We ran DFT-HSE06 on perovskite praseodymium scandium oxide (remark: 4f levels left out) and found that its calculated least direct gap is 6.09 eV. Measurements on it find a band gap of 4.74 eV.
We ran DFT-HSE06 on tetradymite-type Bi2TeSe2 and found that its calculated least direct gap is 1.19 eV. Experiment gives Bi2TeSe2 (alloy, R-3m) a band gap of 0.25 eV (ARPES at 10-80 K).
When BS (P-3m1) is calculated with HSE06+D3, the calculated least direct gap is 4.19 eV, the density is 2.67 g/cm³ and the energy above competing phases is -82 meV/atom.
When AlSi3C3N (R3m) is calculated with DFT-HSE06, the calculated least direct gap is 3.35 eV, the density is 3.24 g/cm³ and the energy above competing phases is 34 meV/atom.
We ran DFT-r2SCAN on SnTi2CaO6 (P21/m) and found that its calculated least direct gap is 0.65 eV.
We ran DFT-r2SCAN on silver diphosphide (AgP2) (C2/c) and found that its calculated least direct gap is 0.46 eV.
When Sn2Ga2O7 (I4/m) is calculated with DFT-HSE06, the calculated least direct gap is 3.48 eV.
We ran DFT-r2SCAN on sodium orthophosphate (Na3PO4) (R3c) and found that its calculated least direct gap is 4.91 eV.
When LiRaN (Pnma) is calculated with r²SCAN+rVV10, the calculated least direct gap is 0.19 eV.
We ran DFT-HSE06 on Al2ZnGeN4 (I-42m) and found that its calculated least direct gap is 4.25 eV, its density is 4.75 g/cm³ and its energy above competing phases is 13 meV/atom.
We ran HSE06+D3 on titanium(IV) oxybromide (TiOBr2) (Imm2) and found that its calculated least direct gap is 2.77 eV, its calculated band gap with spin-orbit coupling is 2.57 eV, its density is 4.36 g/cm³ and its energy above competing phases is 93 meV/atom. In the lab, TiOBr2 (phase not stated) shows a density of 3.42 g/cm³ (293 K).
When thortveitite-type indium pyrosilicate is calculated with DFT-r2SCAN, the calculated least direct gap is 3.63 eV.